Computed values

According to PBEsol, W2HfN3 (space group P2/m) (under 5 GPa pressure) has a mean atomic volume of 10.4 Å³/atom.
According to PBEsol, LiCO2 (space group P21/c) has a mean atomic volume of 9.3 Å³/atom.
At the r2SCAN+D3(BJ) level, ScB3N4 (space group Imm2) shows a mean atomic volume of 10.6 Å³/atom.
At the rigid-ion Morse (force field) level, TiZrBa2O6 (space group P4/mmm) ((110)-plane biaxial strain: -2%) shows a mean atomic volume of 13.5 Å³/atom.
At the PBE+D3(BJ) level, VSe2 (space group P-3m1) (remark: not the ground state) shows a mean atomic volume of 18.8 Å³/atom.
At the PBE level, Zr2HfGeO8 (space group P-4m2) (under 2.5 GPa pressure) shows a mean atomic volume of 11.1 Å³/atom.
At the LDA level, Ti2ScKO6 (space group Amm2) shows a mean atomic volume of 11.3 Å³/atom.
At the PBE level, MnGe3S2Se2 (space group Imm2) ((001)-plane biaxial strain: -3%) shows a mean atomic volume of 19.8 Å³/atom.
According to PBEsol, ScVZn2 (space group P4/mmm) (no spin) has a mean atomic volume of 15.4 Å³/atom.
According to PBEsol, LiFeO2 (space group I41/amd) has a mean atomic volume of 8.9 Å³/atom.
At the GFN1-xTB (tight binding) level, Ga2InBN4 (space group Cm) (under 5 GPa pressure) shows a mean atomic volume of 11.3 Å³/atom.
At the PET-OMat-S (machine-learned potential) level, rocksalt GeS (space group Fm-3m) shows a mean atomic volume of 20.1 Å³/atom. Measurements on GeS (Pnma) find a volume of 20.48 Å³/atom (diffraction).
At the PBE level, zincblende TaC shows a mean atomic volume of 14.0 Å³/atom. As measured, TaC (Fm-3m) has a volume of 11.04 Å³/atom (diffraction).
According to PBEsol, CrNbCN (space group R3m) has a mean atomic volume of 9.7 Å³/atom.
According to SevenNet-0 (machine-learned potential), dolomite-type BaB2TiO6 (space group R-3) (+1% uniaxial strain along [0001]) has a mean atomic volume of 12.5 Å³/atom. Measurements on unstrained BaB2TiO6 (R-3) find a volume of 11.92 Å³/atom (diffraction).
According to PET-OMat-S (machine-learned potential), MnAs (space group Pnma) has a mean atomic volume of 14.1 Å³/atom.